KBe2B3O7 (C2/c): theory against experiment

Volume
- calculated, r²SCAN: 10.66 Å³/atom
- expt.: 10.75 Å³/atom (293 K, diffraction)